Calculated properties

V2W2Se3Te5 (P3m1, no. 156) by HSEsol => theoretical band gap 0.00 eV
C6H8O5 (P2/c, no. 13), external pressure of 4 GPa by DFT-LDA => theoretical band gap 2.39 eV
CdCa2O3 (P-3m1, no. 164) by r2SCAN meta-GGA => K0 126 GPa
Zr3GeO8 (I-42m), +1.2% shear strain between [001] and [110] by N12 => theoretical minimum direct band gap 4.359 eV
MgCdSe2 (P3m1, no. 156), strained +1.2% in shear between [11-20] and [1-100] by r2SCAN meta-GGA => energy relative to the unstrained structure 0.191 meV atom⁻¹, shear stress 0.185 GPa
VTiSi (P4/nmm, no. 129) by MACE-MPA-0 (machine-learned potential) (remark: without LO-TO splitting) => highest Γ-point phonon frequency 375 cm⁻¹
MnNi3Y2Ge4 (P-4m2, no. 115), (001) biaxial strain, ε∥ = -2.4%, ε⊥ = 0 by r2SCAN meta-GGA => magnetization M 0.35 Bohr magnetons per atom
Fr2TeCl6 (Fm-3m), +2.4% biaxial strain in the (110) plane, other dimensions held by DFT (PBEsol) => 50th-percentile optical transition energy 6.469 eV, energy relative to the unstrained structure 2.069 meV atom⁻¹, mean in-plane normal stress in the tension-positive convention 0.505 GPa
ZnPbTi4N2 (P-6m2) by DFT-LDA => theoretical band gap 0.00 eV
Ni4PtCoMn6 (Amm2, no. 38) by PET-OMat-S (machine-learned potential) (remark: without LO-TO splitting) => highest Γ-point phonon frequency 273 cm⁻¹
Ag2Ba (Imma, no. 74), same cell size and shape as BaZn2 by r2SCAN meta-GGA => density of states N(E) averaged over approximately EF ± 0.4 eV 0.438 states/eV per atom, arithmetic mean of the Voigt and Reuss shear moduli 17.10 GPa, Young's modulus E in the Hill approximation 46.46 GPa, Poisson's ratio (Voigt–Reuss–Hill average) 0.359, isotropic aggregate VP 3.198 km/s, shear sound speed (polycrystalline) 1.501 km/s
Zn3Se2Te (I-4m2, no. 119), uniaxial [100] strain of +1% by r2SCAN meta-GGA => atomic volume 24.7 Å³/atom
Ni8AuRhV2 (P-4m2, no. 115) by RPA@r²SCAN (remark: doubtful: it includes the strain energy of another functional's geometry) => heat of formation -0.05 eV/atom
InAl3Zn4La4 (Pm, no. 6), uniaxially strained by -2.25% along [100], zero transverse strain by CHGNet 0.3.0 (machine-learned potential) => energy relative to the unstrained structure 1.920 meV atom⁻¹, uniaxial stress (tension positive) -1.164 GPa
GdCo2Ge2 (I4/mmm), +1.5% shear strain between [001] and [100] by DFT (PBEsol) => average nearest-neighbor distance ⟨dNN⟩ 2.449 Å, min. Gd–1NN distance 3.037 Å, maximum first-shell Gd–neighbour separation r_max 3.218 Å
CdGaInO4 (R3m, no. 160), same cell size and shape as InGaZnO4 by DFT-LDA => theoretical band gap 0.99 eV
Cs2TeO2F4 (I4/mmm, no. 139), external pressure of 3 GPa by HSE06 hybrid DFT => c 9.665 Å, ρ 4.739 g cm⁻³, min. F–1NN distance 1.935 Å, maximum first-shell F–neighbour separation r_max 1.935 Å
Pd6NiSn (P4/mmm) by DFT (PBEsol) => density of states N(E) averaged over approximately EF ± 0.2 eV 1.286 states/eV per atom
ZrPo (P63/mmc), +1% uniaxial strain along [1-100] by DFT-LDA (remark: without LO-TO splitting) => highest Γ-point phonon frequency 174 cm⁻¹
Cu3AgCo (R3m, no. 160), -1% (0001) biaxial strain by r2SCAN meta-GGA => atomic volume 12.5 Å³/atom
Cu2SrSiS4 (P-42_1m, no. 113) by HSEsol => theoretical band gap 0.00 eV [measured: Cu2SrSiS4 (P3121): band gap 3.04 eV (powder, 295 K, diffuse reflectance)]
CsNbCl6 (F-43m) by DFT (PBEsol) (remark: without LO-TO splitting) => highest Γ-point phonon frequency 357 cm⁻¹
Cu3Au4Pt (Pmmm, no. 47) by HSE06 hybrid DFT => atomic volume 15.3 Å³/atom
Rh7Si (Fm-3m, no. 225) by DFT (PBEsol) => lowest optical phonon frequency at Γ (imaginary shown as negative) 41.06 cm⁻¹
C6H6N2O2 (Pna2_1, no. 33), external pressure of 2 GPa by rVV10 => lowest optical phonon frequency at Γ (imaginary shown as negative) 26.96 cm⁻¹
Au4W (I4/mmm, no. 139) by HSE06 hybrid DFT => theoretical band gap 0.00 eV
AuAlTiSe4 (I-4), on the lattice of AgAlTiSe4 by HSE06 hybrid DFT => onset of the high-absorption region (α ≥ 10/μm) 2.234 eV, reflectance R at λ = 589 nm 30.90 %, real refractive index (589 nm) 3.491, 589 nm extinction coefficient 0.200, real refractive index (193 nm) 1.989, 193 nm extinction coefficient 1.252
CrRhNi2 (F222) by LAK => magnetization M 0.28 Bohr magnetons per atom
SnHf2SSe5 (P3m1, no. 156) by rev-vdW-DF2 => atomic volume 24.9 Å³/atom
Cu5Cr (Cmmm, no. 65), same cell size and shape as CrNi5 by DFT (PBEsol) => magnetization M 0.56 Bohr magnetons per atom
Co5Ta3 (Cmmm, no. 65), uniaxial [010] strain of -3.6% by r2SCAN meta-GGA => theoretical band gap 0.00 eV
CSe2 (P42/mnm), at 3 GPa by DFT-LDA => theoretical band gap 1.57 eV